Simulation summary

MnHgSeTe [P3m1] by HSE06 (remark: not the ground state) → magnetic moment 1.25 μB/atom
MgHfNiZn [F-43m], on the lattice of MgHfPtZn by revTPSS → magnetic moment 0.00 μB/atom
Cu2Co2PtNi [P4/mmm] by HSE06 → magnetic moment 0.94 μB/atom
VPt3 [Pm-3m], -3% uniaxial strain along [001] by r2SCAN+rVV10 → magnetic moment 0.34 μB/atom; vs experiment: unstrained VPt3 (Pm-3m): saturation moment per atom = 0.025 μB (4.2 K, high-field magnetization to 150 kOe)
V2ZrS5Te [P3m1] by rVV10 → magnetic moment 0.19 μB/atom
D03 Fe3Ge, uniaxial strain ∥ [111]: -2.4% by PBEsol → magnetic moment 1.26 μB/atom; vs experiment: unstrained Fe3Ge (Fm-3m): saturation moment per atom = 1.323 μB (saturation magnetisation)
Sr2Fe2OSe2F2 [I4/mmm], external pressure of 12 GPa by rVV10 → magnetic moment 0.73 μB/atom
Cu2NiSiO4 [P2/m], uniaxial strain ∥ [001]: +1.6% by PBEsol+U → magnetic moment 0.25 μB/atom
Ba2V3O9 [P21], +1% biaxial strain in the (001) plane by PBEsol → magnetic moment 0.07 μB/atom
Cs2RuClBr5 [I4mm] by vdW-DF2 → magnetic moment 0.22 μB/atom
MnFe3Ni2Ge2 [Fmmm] by r2SCAN → magnetic moment 1.39 μB/atom
Ni2AuZn [C2/m] by rev-vdW-DF2 → magnetic moment 0.13 μB/atom
Y2VPt3 [R-3m] by LDA → magnetic moment 0.20 μB/atom
Ru2Co3 [C2/m] by PBEsol+SOC → magnetic moment 0.86 μB/atom
TiSTe [P-6m2] by r2SCAN+D3(BJ)+SOC → magnetic moment 0.00 μB/atom
CaCe2ZrO6 [R-3] by HSE06 → magnetic moment 0.20 μB/atom
FrMnBr2Cl [Cmcm] by MGGAC (remark: not the ground state) → magnetic moment 1.00 μB/atom
MnFeCoSn [Pmmm] by optB88-vdW → magnetic moment 1.47 μB/atom; vs experiment: MnFeCoSn (alloy, F-43m): saturation moment per atom = 1.01 μB (SQUID magnetometry)
FePt [Fddd] by BEEF-vdW → magnetic moment 1.68 μB/atom; vs experiment: FePt (P4/mmm): net moment = 1.7 μB/atom
Fe2Ni2Al [R-3m] by PBEsol+SOC → magnetic moment 1.15 μB/atom
VTe2 [P-3m1] by rVV10+SOC → magnetic moment 0.40 μB/atom
FeIr2 [P-3m1] by HSE06 → magnetic moment 1.15 μB/atom
VFeSb [P63/mmc], under uniaxial strain of +3% in the [1-100] direction, other dimensions fixed by HISS (remark: doubtful) → magnetic moment 0.99 μB/atom
Sr8Co3Ru [Pm-3m] by PBEsol+SOC (remark: doubtful) → magnetic moment 0.18 μB/atom